C8H7Cl4N2O2 (P21/m): calculated and measured properties

Volume
- calculated, rVV10: 11.73 Å³/atom
- calculated, r2SCAN+rVV10: 11.46 Å³/atom
- calculated, LDA: 10.76 Å³/atom
- calculated, SCAN+rVV10: 11.28 Å³/atom
- calculated, r2SCAN+D3(BJ): 11.64 Å³/atom
- calculated, HSE06+D3(BJ): 11.91 Å³/atom
- lab: 11.99 Å³/atom (100 K, diffraction)